DFT results

At the PBEsol level, a neutral Y-on-Zn antisite in Y2Co2Zn [P4/mbm] (30-atom cell) shows a mean outward shift of the defect site's first shell of neighbours of 0.134 Å and a largest shift of a host atom of 0.146 Å. According to BEEF-vdW, C1 Cr1 Fe2 Ga1 [P4/mmm, #123] has a density of states within about 0.4 eV of the Fermi level of 0.922 states/eV per atom, a spin polarisation near the Fermi level of -33.72 % and a largest spin moment on one atom of 1.737 μB. According to LDA, a (110)-oriented surface of Pt4 Ru5 [I4/mmm, #139] (11.5-Å-thick slab) (remark: doubtful: it includes the strain energy of another functional's geometry) has a surface energy of 2.66 J/m². According to r2SCAN+D3(BJ)-ATM, a (010)-oriented surface of Cs4 O4 Rh1 [C2/m, #12] (9.9-Å-thick slab) has an electron affinity of 2.86 eV. According to HSE06, a (010)-oriented surface of Au5 Sn1 Y6 [Cmmm, #65] (7.6-Å-thick slab) has a work function of 3.33 eV. According to r2SCAN+D3(BJ), Cu4 Pd1 Y5 [P4/mmm, #123] has a density of states within about 0.2 eV of the Fermi level of 0.580 states/eV per atom. According to r2SCAN, InGa2AlAs4 [Pm] has a computed widest gap near the Fermi level of 0.649 eV and a computed gap between filled and empty levels of 0.649 eV. At the r2SCAN level, a (100)-oriented surface of Pd5 Sn1 [C2/m, #12] (16.5-Å-thick slab) shows a mean distance to the nearest neighbour of 2.736 Å, a distance between the film's outermost nuclei of 15.04 Å and a shortest distance between two atoms of 2.690 Å. At the PET-MAD-S 1.6 (machine-learned potential) level, Sn3Si6C [Imm2] shows a bulk modulus of 78 GPa. At the LDA level, S on the N site in ordered Ta0.5Nb0.5N [P-3m1, #164] (25% S substitution) shows a density of states within about 0.4 eV of the Fermi level of 0.432 states/eV per atom. At the HSE06 level, a (100)-oriented surface of Ba1 F4 H2 O2 Te1 [Pmn2_1, #31] (8.2-Å-thick slab) shows a surface energy of 0.15 J/m². At the GW (G0W0 from r2SCAN) level, tetradymite-type Sb2SeTe2 [R-3m] shows a computed widest gap near the Fermi level of 0.260 eV and a computed gap between filled and empty levels of 0.260 eV. In the lab, Sb2SeTe2 (R-3m) shows a band gap of 0.34 eV (296 K, optical transmission).